Computed values

Calculations on Cu1 Ga2 Sr1 Zn1 (I-4m2) (in the unit cell of SrAuZnGa2) with HSE06 yield a N(E) within ~0.2 eV of EF of 0.417 states/eV per atom.
Calculations on K1 Se4 Ta1 Tl2 (I-42m) with PBEsol yield a static k value of 16.0.
Calculations on F6 Pb1 Sr1 (Fm-3m) with r2SCAN yield a static k value of 4.8.
With PET-OMAD-S (machine-learned potential), we obtain for Pd2 Pt1 Zr1 (P4/mmm) an enthalpy of formation of -0.93 eV atom⁻¹.
Calculations on Cd1 Mg2 S1 Se3 Zn1 (Amm2) with AM05 yield an orientationally averaged effective hole mass (harmonic average) of 0.384 mₑ and a ΔH_mix relative to Mg2CdZnSe4 (Amm2) and Mg2CdZnS4 (Amm2) of -3.280 meV atom⁻¹.
With r2SCAN+D4, we obtain for thortveitite-type Lu2Si2O7 ((100)-plane biaxial strain: -3%) a calculated smallest valence-to-conduction band gap at the same k-point of 5.188 eV. Experimentally, unstrained Lu2Si2O7 (C2/m) has an optical gap of 7.15 eV (10 K, exciton peak in synchrotron VUV luminescence excitation).
With PBEsol, we obtain for Ca1 Zn4 (I4/mmm) an average volume per atom of 18.1 Å³/atom.
With LAK, we obtain for Au1 La2 Pt1 (R3m) an enthalpy of formation of -1.16 eV atom⁻¹.
With HSE06, we obtain for LiLaTe2 (P3m1) an average volume per atom of 34.6 Å³/atom.
Calculations on Al1 Cd1 Ga1 S1 Se1 Te2 (P1) with PBEsol yield an average volume per atom of 27.7 Å³/atom.
Calculations on Al2 C1 O1 (R-3m) ((10-10)-plane biaxial strain: +2.25%) with r2SCAN yield an average volume per atom of 10.2 Å³/atom.
With RS-DDH, we obtain for Hg1 Mg2 Se1 Te3 Zn1 (Pm) a calculated band-gap energy of 1.75 eV.
With B1WC, we obtain for RbK3Se2 (P-4m2) a calculated band-gap energy of 2.92 eV.
With HSE06, we obtain for CaP2O6 (C2/m) a frequency of the lowest Γ-point optical mode (negative values denote imaginary frequencies) of -496.0 1/cm.
Calculations on 1T-NiTe2 with rVV10 yield a N(E) within ~0.2 eV of EF of 0.589 states/eV per atom and an average band velocity magnitude at EF of 5.407 10⁵ m/s.
With LDA, we obtain for Cd3Mg2Se5 (R3m) (+3.6% shear strain between [1-100] and [11-20]) a calculated smallest valence-to-conduction band gap at the same k-point of 0.706 eV.